DFT results

Task: estimate the hybrid DFT (HSE06) result for YAG (yttrium aluminium garnet) (remark: without LO-TO splitting).
Answer: highest optical phonon frequency at Γ 871 cm^-1
Experiment gives Y3Al5O12 (Ia-3d) a highest zone-centre phonon of 857 cm⁻¹ (garnet, powder, 300 K, Raman spectroscopy).

Task: estimate the r²SCAN0 result for monoclinic gallium monotelluride (C2/m) (remark: without LO-TO splitting).
Answer: highest optical phonon frequency at Γ 293 cm^-1
Measurements on it find a highest zone-centre phonon of 283 cm⁻¹ (monoclinic layered, single crystal, 300 K, micro-Raman).

Q: What does rev-vdW-DF2 give for gadolinium orthoferrite (GdFeO3) (remark: without LO-TO splitting)?
A: The highest optical phonon frequency at Γ is 553 cm^-1.
When it is measured, the highest zone-centre phonon is 640.5 cm⁻¹ (powder, 80 K, Raman).

Task: estimate the vdW-DF3-opt2 result for anosovite-type tritantalum pentanitride (remark: without LO-TO splitting).
Answer: highest optical phonon frequency at Γ 882 cm^-1
Experimentally, Ta3N5 (orthorhombic Ta3N5, Cmcm) has a highest zone-centre phonon of 910 cm⁻¹ (film, 300 K, Raman spectroscopy).

Task: estimate the B3LYP result for zircon-type ScPO4 (I41/amd) (remark: without LO-TO splitting).
Answer: highest optical phonon frequency at Γ 1069 cm^-1

Task: estimate the vdW-DF2 result for SiP2O7 (Pa-3) (remark: without LO-TO splitting).
Answer: highest optical phonon frequency at Γ 1261 cm^-1
Experimentally, it has a highest zone-centre phonon of 1234 cm⁻¹ (cubic, polycrystal, Ag mode, Raman spectroscopy).

Task: estimate the PET-MAD, harmonic, on a structure that the potential relaxed and DFT didn't result for silver orthomolybdate (Fd-3m) (remark: without LO-TO splitting).
Answer: highest optical phonon frequency at Γ 848 cm^-1
Experiment gives it a highest zone-centre phonon of 872 cm⁻¹ (powder, 295 K, micro-Raman).

Q: What does revPBE+D3 give for rock-salt barium monoselenide (Fm-3m) (remark: without LO-TO splitting)?
A: The highest optical phonon frequency at Γ is 109 cm^-1.
Experimentally, it has a highest zone-centre phonon of 100 cm⁻¹ (infrared reflection TO mode).

Task: estimate the DFT (r2SCAN) result for ferroelectric sodium nitrite (remark: without LO-TO splitting).
Answer: highest optical phonon frequency at Γ 1367 cm^-1
As measured, it has a highest zone-centre phonon of 1320 cm⁻¹ (ferroelectric, 298 K, nu1 internal mode, A1; only TO frequencies listed).

Q: What does r²SCAN+rVV10 give for zinc-blende boron monophosphide (F-43m) (remark: without LO-TO splitting)?
A: The highest optical phonon frequency at Γ is 822 cm^-1.
As measured, it has a highest zone-centre phonon of 794 cm⁻¹ (zinc blende, 300 K, Raman scattering).

Q: What does DFT (LDA) give for NdVO4 (I41/amd) (remark: without LO-TO splitting)?
A: The highest optical phonon frequency at Γ is 905 cm^-1.
When it is measured, the highest zone-centre phonon is 871 cm⁻¹ (Raman).

Task: estimate the BLYP result for fluorite europous fluoride (remark: without LO-TO splitting).
Answer: highest optical phonon frequency at Γ 262 cm^-1

Q: What does r²SCAN+rVV10 give for tellurobismuthite (dibismuth tritelluride) (remark: without LO-TO splitting)?
A: The highest optical phonon frequency at Γ is 146 cm^-1.
Experiment gives Bi2Te3 (R-3m) a highest zone-centre phonon of 134 cm⁻¹ (tetradymite, Raman spectroscopy).

Task: estimate the r²SCAN+D3 result for B3 aluminium antimonide (remark: without LO-TO splitting).
Answer: highest optical phonon frequency at Γ 319 cm^-1
Experimentally, it has a highest zone-centre phonon of 319 cm⁻¹ (infrared reststrahlen reflectivity).

Task: estimate the hybrid DFT (HSE06) result for zinc-blende InSb (F-43m) (remark: without LO-TO splitting).
Answer: highest optical phonon frequency at Γ 177 cm^-1
Measurements on it find a highest zone-centre phonon of 184.8 cm⁻¹.

Task: estimate the optB86b-vdW result for lithium metagermanate (Cmc21) (remark: without LO-TO splitting).
Answer: highest optical phonon frequency at Γ 782 cm^-1